Simulation summary

ordered Ga<sub>0.2</sub>Sc<sub>0.6</sub>Al<sub>0.2</sub>N [R3m]
functional: MACE-MPA-0 (machine-learned potential)
Voigt–Reuss–Hill shear modulus: 122.8 GPa
Hill Young's modulus E<sub>H</sub>: 308.9 GPa
C11: 412.9 GPa
C12: 141.2 GPa
C13: 89.44 GPa
C33: 445.4 GPa

Zn<sub>4</sub>ZrSb<sub>2</sub>As<sub>2</sub> [P4/mmm]
functional: MACE-MPA-0 (machine-learned potential)
Voigt–Reuss–Hill shear modulus: 17.93 GPa
Hill Young's modulus E<sub>H</sub>: 48.90 GPa
C11: 78.93 GPa
C12: 36.03 GPa
C13: 54.30 GPa
C33: 113.4 GPa

MgMnS<sub>2</sub> [R3m]
functional: SevenNet-0 (machine-learned potential)
remark: not the ground state
Voigt–Reuss–Hill shear modulus: 19.13 GPa
Hill Young's modulus E<sub>H</sub>: 51.26 GPa
C11: 81.34 GPa
C12: 40.91 GPa
C13: 35.62 GPa
C33: 92.46 GPa

ordered Ge<sub>0.2</sub>Si<sub>0.8</sub>C [P3m1]
functional: PET-MAD-S 1.6 (machine-learned potential)
Voigt–Reuss–Hill shear modulus: 170.2 GPa
Hill Young's modulus E<sub>H</sub>: 398.9 GPa
C11: 457.4 GPa
C12: 102.3 GPa
C13: 50.34 GPa
C33: 502.4 GPa

CsF [P6<sub>3</sub>/mmc]
functional: DFT-PBEsol
Voigt–Reuss–Hill shear modulus: 4.69 GPa
Hill Young's modulus E<sub>H</sub>: 13.06 GPa
energy relative to the rock-salt phase: 28.52 meV/atom
ν<sub>H</sub>: 0.393
experiment: CsF (NaCl structure, Fm-3m): shear modulus 9.61 GPa (polycrystal, 298 K, Voigt-Reuss-Hill average of single-crystal constants, from single-crystal elastic constants), Young's modulus 25.41 GPa (polycrystal, 298 K, Voigt-Reuss-Hill average of single-crystal constants, from single-crystal elastic constants), Poisson's ratio 0.323 (polycrystal, 298 K, Voigt-Reuss-Hill average of single-crystal constants, from single-crystal elastic constants)

CsSr<sub>2</sub>AsI<sub>2</sub> [P-6m2]
functional: PET-OMAD-S (machine-learned potential)
Voigt–Reuss–Hill shear modulus: 11.42 GPa
Hill Young's modulus E<sub>H</sub>: 28.99 GPa
C11: 32.57 GPa
C12: 17.17 GPa
C13: 12.17 GPa
C33: 40.79 GPa

SC16 AlAs
functional: MACE-MPA-0 (machine-learned potential)
Voigt–Reuss–Hill shear modulus: 34.55 GPa
Hill Young's modulus E<sub>H</sub>: 87.51 GPa
energy relative to wurtzite: 146.9 meV/atom
ν<sub>H</sub>: 0.266
Vickers hardness predicted by an empirical model: 5.218 GPa
longitudinal sound velocity v<sub>l</sub> (polycrystalline): 5.289 km s⁻¹
experiment: AlAs (F-43m): shear modulus 44 GPa, Young's modulus 116 GPa, Knoop hardness 5 GPa, longitudinal speed of sound 5.7 km/s (approximate, derived from GaAs/AlAs superlattice line frequencies with elastic model, along growth axis, Raman folded acoustic phonons); AlAs (zincblende, F-43m): Poisson's ratio 0.3

Zn<sub>6</sub>WO<sub>8</sub> [Fm-3m]
functional: DFT (LDA)
remark: doubtful
Voigt–Reuss–Hill shear modulus: 46.66 GPa
Hill Young's modulus E<sub>H</sub>: 125.6 GPa
C11: 182.9 GPa
C12: 112.9 GPa
C44: 56.57 GPa
ν<sub>H</sub>: 0.346

HfMoN<sub>2</sub> [P-3m1]
functional: PET-MAD-S 1.6 (machine-learned potential)
Voigt–Reuss–Hill shear modulus: 151.3 GPa
Hill Young's modulus E<sub>H</sub>: 381.4 GPa
C11: 389.1 GPa
C12: 116.5 GPa
C13: 237.4 GPa
C33: 550.5 GPa

TaNbAl6 [C2/m], C2/m order with 83% unlike pairs
functional: MACE-MPA-0 (machine-learned potential)
Voigt–Reuss–Hill shear modulus: 116.7 GPa
Hill Young's modulus E<sub>H</sub>: 281.9 GPa
ω<sub>max</sub>(Γ) of the simulation cell: 376.0 1/cm
relative energy vs. the C2/m ordering with 50% heteroatomic pairs: 0.025 meV/atom

wurtzite InN [P6<sub>3</sub>mc]
functional: DFT-PBEsol
Voigt–Reuss–Hill shear modulus: 54.00 GPa
Hill Young's modulus E<sub>H</sub>: 142.9 GPa
C11: 214.2 GPa
C12: 106.2 GPa
C13: 87.88 GPa
C33: 222.5 GPa
experiment: C12 104 GPa (wurtzite, 300 K); InN (P63mc): C11 225 GPa (film, grazing-incidence inelastic x-ray scattering), C13 108 GPa (film, grazing-incidence inelastic x-ray scattering), C33 265 GPa (film, grazing-incidence inelastic x-ray scattering)

BaMgTi<sub>2</sub>O<sub>6</sub> [Pmm2]
functional: DFT-PBE
Voigt–Reuss–Hill shear modulus: 31.95 GPa
Hill Young's modulus E<sub>H</sub>: 69.59 GPa
ν<sub>H</sub>: 0.089
longitudinal sound velocity v<sub>l</sub> (polycrystalline): 4.131 km s⁻¹
aggregate shear-wave velocity V<sub>S</sub>: 2.775 km s⁻¹

Cs2SiF6 [Fm-3m]
functional: PET-MAD-S 1.6 (machine-learned potential)
Voigt–Reuss–Hill shear modulus: 6.55 GPa
Hill Young's modulus E<sub>H</sub>: 17.73 GPa
C11: 29.62 GPa
C12: 15.23 GPa
C44: 6.16 GPa
ν<sub>H</sub>: 0.352

ordered Mg<sub>1.5</sub>Cd<sub>0.5</sub>Sn<sub>0.5</sub>Si<sub>0.5</sub>O<sub>4</sub> [R3m]
functional: DFT-PBEsol
Voigt–Reuss–Hill shear modulus: 62.75 GPa
Hill Young's modulus E<sub>H</sub>: 165.7 GPa
C11: 241.6 GPa
C12: 115.1 GPa
C13: 105.8 GPa

ZrTa2Si6 [C222]
functional: PET-OMat-S (machine-learned potential)
Voigt–Reuss–Hill shear modulus: 116.5 GPa
Hill Young's modulus E<sub>H</sub>: 281.8 GPa
ν<sub>H</sub>: 0.209
longitudinal sound velocity v<sub>l</sub> (polycrystalline): 6.502 km s⁻¹
aggregate shear-wave velocity V<sub>S</sub>: 3.944 km s⁻¹
Θ<sub>D</sub> (elastic): 522.6 K

ordered Si<sub>0.5</sub>Ge<sub>0.5</sub> [R3]
functional: PET-OMat-S (machine-learned potential)
Voigt–Reuss–Hill shear modulus: 51.78 GPa
Hill Young's modulus E<sub>H</sub>: 125.3 GPa
C11: 146.2 GPa
C12: 43.65 GPa
C13: 24.92 GPa
C33: 169.5 GPa